First-principles data

Compound & Symmetry & Case & observed & Method & Remark & Result \\
\hline
hexagonal VFeSb & P6_3/mmc & ε_[1-100] = -3%, uniaxial & - & WC & doubtful & largest atomic spin magnetic moment 0.000 μB; spin polarization near EF 9.95 % \\
cubic Fr2MoCuI6 & Fm-3m & under 1.5 GPa & - & WC & not the ground state & largest atomic spin magnetic moment 2.284 μB \\
Ba2FeCd & R3m & - & - & r²SCAN & - & largest atomic spin magnetic moment 3.238 μB \\
triclinic CuAgSe4O10 & P-1 & - & - & rVV10 & - & largest atomic spin magnetic moment 0.478 μB \\
hexagonal CsNdS2 & P6_3/mmc & biaxially strained by -3% in the (0001) plane & - & PBEsol+U & - & largest atomic spin magnetic moment 2.961 μB; E_strained − E_unstrained 14.85 meV per atom; mean in-plane stress σ∥ (positive = tensile) -2.750 GPa \\
cubic Mg3NiO4 & Pm-3m & ε_[110] = +3%, uniaxial & - & SCAN+rVV10 & - & largest atomic spin magnetic moment 1.567 μB \\
tetragonal AgNi2AlO4 & I-42m & - & - & PBEsol+U & - & largest atomic spin magnetic moment 1.634 μB \\
rhombohedral KGdTe2 & R-3m & ε_[0001] = +0.8%, uniaxial & - & TASK & - & largest atomic spin magnetic moment 6.788 μB \\
Ni2GeO4 & Fd-3m & at 16 GPa & Ni2GeO4 (spinel, Fd-3m) at ambient pressure: ordered moment = 2.2 μB (for Ni, neutron diffraction) & r2SCAN+rVV10 & - & largest atomic spin magnetic moment 1.660 μB \\
defect chalcopyrite manganese gallium sulfide & - & - & - & PBEsol & - & largest atomic spin magnetic moment 4.097 μB \\
triclinic nickel tungsten oxide & P-1 & - & NiWO4 (P2/c): ordered moment = 2.25 μB (for Ni, by neutron diffraction, on a single crystal) & BEEF-vdW & not the ground state & largest atomic spin magnetic moment 1.566 μB \\
cubic Ba2MnTeO6 & Fm-3m & - & ordered moment = 4.34 μB (for Mn, 2.1 K, neutron powder diffraction) & rVV10+SOC & not the ground state & largest atomic spin magnetic moment 4.397 μB; largest magnitude of the atomic orbital moment μL 0.002 μB \\